Simulation summary

monoclinic Sb4SeTe5 in P2/m, #10, Si substituting for Sb (Si_{Sb}) (next to 2 Se and 4 Te), 25% Si by r2SCAN => theoretical gap between the highest occupied and lowest unoccupied levels 0.000 eV
face-centered cubic elemental ruthenium by PBE => cell volume per atom 14 Å^3/atom; vs experiment: Ru (P63/mmc): volume = 13.55 Å³/atom (diffraction)
LuScSbBi, (11-20)-oriented film, about 9 Å thick by PBE => cell length a 7.419 Å, lattice constant b 7.430 Å, mean distance to the closest neighbouring atom 2.933 Å, thickness between the outermost atoms 7.025 Å
ZrTiPt2Si2 in Pmn21, Ge substituting for Si (next to 4 Pt, 3 Ti and 2 Zr), 1 in 8 by r2SCAN => cell length a 3.869 Å, lattice constant b 6.512 Å, lattice constant c 7.479 Å, average distance from the dopant site to its 9 nearest neighbors 2.660 Å, ΔV/V (per-atom volumes) 0.678 %
monoclinic ZrTa2Ga9 in C2/m, #12 by PET-OMat-S (machine-learned potential) => cell volume per atom 17 Å^3/atom
CoAg, (11-20) film, about 8 Å thick ({110} on the underlying cubic axes) by LDA => magnetic moment 0.9 μ_B/atom
rhombohedral Hf2AuAl3 in R-3m, #166 by r2SCAN => average DOS within approximately ±0.4 eV of the Fermi level 0.574 states/eV per atom
orthorhombic CdCoF4 in Cmmm, #65, (010) facet, 3.5 Å film by RPBE => specific surface energy 0.6 J/m^2
rocksalt indium mononitride in Fm-3m, #225, (110) facet, 11.5 Å film by PBEsol => mean distance to the closest neighbouring atom 2.270 Å, separation of the film's two opposite outermost atomic planes 9.795 Å, closest atom–atom distance 2.196 Å
cubic Cu4Br3Cl in P-43m, #215 by LDA => polycrystalline longitudinal elastic wave velocity v_l 3.788 km/s, aggregate shear-wave velocity V_S 1.375 km/s, Debye temperature (elastic) 169.9 K
monoclinic In2Ga2S3Se in Pm, #6, Pb substituting for In (Pb_{In}) (next to 1 Ga, 2 S and 1 Se), 1 in 8 by SevenNet-0 (machine-learned potential) (remark: doubtful: it relaxed to a cell whose proportions differ from the given one's by over 8%) => ΔE_sub 0.5 eV
trigonal mercury(II) telluride in P3_221, #154, (10-10) facet, 5.2 Å film by PBEsol => theoretical energy gap 0.3 eV; vs experiment: bulk HgTe (phase not stated): band gap = 0.0 eV (zero-gap material)
InAlGa2O6 in R3 by PBEsol => Debye temperature (elastic) 586.1 K
monoclinic CoCrSi2 in P2_1, #4, (001) facet, 4.5 Å film by r2SCAN (remark: doubtful: it includes the strain energy of another functional's geometry) => specific surface energy 1.9 J/m^2
tetragonal La2GaAlO6 in I4/m, #87, (100) facet, 8.1 Å film by revPBE+D3(BJ) (remark: doubtful: it includes the strain energy of another functional's geometry) => specific surface energy 1.6 J/m^2
MgY2 in R32, neutral Mg-on-Y antisite (next to 6 Mg and 6 Y), 24-atom cell by LDA => average DOS within approximately ±0.4 eV of the Fermi level 1.285 states/eV per atom
tetragonal Mn2ZnAl in P4/mmm, #123, (110) facet, 5.7 Å film by LDA => magnetic moment 1.5 μ_B/atom
rhombohedral MgZnO2 in R-3m, #166 by r2SCAN => cell volume per atom 10 Å^3/atom
orthorhombic Cd2STe in Pmn2_1, #31 by r2SCAN => theoretical density 5.332 g/cm^3, mean distance to the closest neighbouring atom 2.620 Å, cell length a 4.399 Å, lattice constant b 8.835 Å, lattice constant c 6.162 Å, average distance from Te to its 4 nearest neighbors 2.818 Å
tetragonal CaPd2As2 in I4/mmm, #139, (100) facet, 4.3 Å film by PET-OMAD-S (machine-learned potential) => specific surface energy 0.8 J/m^2
B2 MgSc in Pm-3m, (110) surface, 12.6 Å film by r²SCAN+rVV10 => average DOS within approximately ±0.2 eV of the Fermi level 1.249 states/eV per atom
rhombohedral Ga2AlN3 in R3, #146 by PBE => cell length a 5.520 Å, lattice constant c 15.53 Å
trigonal NbWS3Te in P3m1, #156, neutral W on the Nb site (W_{Nb}), under +0.8% of biaxial strain in the (0001) plane (on the ordered crystal's own axes), 24-atom cell, from the pure elements by PBE (remark: doubtful: it includes the strain energy of another functional's geometry) => E_form 0.7 eV
hexagonal BaGa5 in P6/mmm, #191 by r2SCAN => cell length a 4.579 Å, lattice constant c 7.410 Å, theoretical density 5.997 g/cm^3, mean distance to the closest neighbouring atom 2.846 Å, average distance from Ga to its 7 nearest neighbors 2.840 Å